DFT results

## rhombohedral Pb4CdSTe4 in R-3m, no. 166, at 2 GPa
CHGNet 0.3.0 (machine-learned potential) results
V/N: 30.9 Å³/atom

## GaBP2 in R3m
OFR2 results
remark: doubtful: it includes the strain energy of another functional's geometry
formation energy: -0.21 eV per atom

## tetragonal MnFe7N2 in I4/mmm, no. 139
MACE-MPA-0 (machine-learned potential) results
Debye temperature derived from elastic moduli: 545.3 K

## orthorhombic MgMn2NAs in Cmcm, no. 63
PBEsol results
D(E) averaged from about 0.2 eV below to about 0.2 eV above EF: 0.886 states/eV per atom

## rhombohedral Y2SbSe in R-3m, no. 166, on the lattice of Sc2SbSe
WC results
D(E) averaged from about 0.2 eV below to about 0.2 eV above EF: 0.344 states/eV per atom
average Fermi velocity: 6.810 10⁵ m/s

## tetragonal CoSn2 in I4/mcm, no. 140
PBEsol+DMFT results
largest lasting magnetic moment of any d shell in the paramagnetic regime: 0.166 μB
largest instantaneous d-electron local moment: 1.392 μB
ratio of the quasiparticle effective mass to the band mass: 1.358

## wurtzite ZnTe in P63mc, +3.38% shear strain between [0001] and [1-100]
r²SCAN results
mean nearest-neighbour (NN) spacing: 2.639 Å
minimum first-shell distance around Zn: 2.637 Å
largest Zn–ligand distance in the first coordination shell: 2.658 Å

## hexagonal LaCuSi in P6_3/mmc, no. 194
r²SCAN+SOC results
D(E) averaged from about 0.2 eV below to about 0.2 eV above EF: 0.412 states/eV per atom

## RbGeAs in P3m1
HSE06 results
theoretical energy gap: 0.48 eV

## β-MoGe2, +4.5% shear strain between [001] and [100]
HSE06 results
D(E) averaged from about 0.2 eV below to about 0.2 eV above EF: 0.085 states/eV per atom
E(ε) − E(0): 16.78 meV/atom
tangential stress: 8.011 GPa

## InGa5BSb7 in R3m
PET-OMAD-S (machine-learned potential) results
remark: without LO-TO splitting
highest optical phonon frequency at Γ: 527 cm⁻¹

## cubic Ta2CrFe in Fm-3m, no. 225
TM results
D(E) averaged from about 0.2 eV below to about 0.2 eV above EF: 0.357 states/eV per atom
average Fermi velocity: 3.734 10⁵ m/s

## trigonal MnSeF in P3m1, no. 156, +2.25% shear strain between [11-20] and [1-100]
LDA results
theoretical energy gap: 0.00 eV

## La3AlC in Pm-3m
r²SCAN results
V/N: 28.4 Å³/atom

## tetragonal MgRh2NiC in P4/mmm, no. 123
rev-vdW-DF2 results
formation energy: -0.27 eV per atom

## trigonal TiSi2C3 in P3m1, no. 156, -3% uniaxial strain along [0001], other dimensions held
TM results
theoretical smallest direct gap: 1.350 eV

## Ta4ZnGeC2 in P-6m2
LDA results
V/N: 13.7 Å³/atom

## tetragonal ordered Mg0.5Hg0.5Te in P-4m2, no. 115, +1% biaxial strain in the (001) plane
B3LYP+SOC results
remark: without LO-TO splitting
highest optical phonon frequency at Γ: 234 cm⁻¹

## orthorhombic MgAgAsO4 in Cmcm, no. 63
r²SCAN results
remark: doubtful
mean phonon thermal conductivity κph at a temperature of 300 K: 2.363 W/(m K)
average lattice thermal conductivity of the isotopically pure crystal at 300 K: 2.372 W/(m K)

## monoclinic BiPTe2I2 in Pm, no. 6
r²SCAN results
theoretical energy gap: 0.87 eV

## orthorhombic MgZn2Se3 in Imm2, no. 44
PET-OMAD-S (machine-learned potential) results
lowest optical phonon frequency at Γ (imaginary shown as negative): 64.98 cm⁻¹
mean phonon thermal conductivity κph at a temperature of 300 K: 11.68 W/(m K)
average lattice thermal conductivity of the isotopically pure crystal at 300 K: 12.09 W/(m K)
experimental value: MgZn2Se3 (alloy, P63mc): thermal conductivity 2.287 W/(m K) (295 K, photopyroelectric calorimetry)

## RbLi2Bi in Pmmn
PBEsol+SOC results
formation energy: -0.49 eV per atom

## monoclinic Ag2SiS3 in Cc, no. 9, at 2 GPa
r²SCANh results
theoretical energy gap: 2.59 eV

## rhombohedral NiWF6 in R-3, no. 148
PBEsol results
lowest optical phonon frequency at Γ (imaginary shown as negative): 112.9 cm⁻¹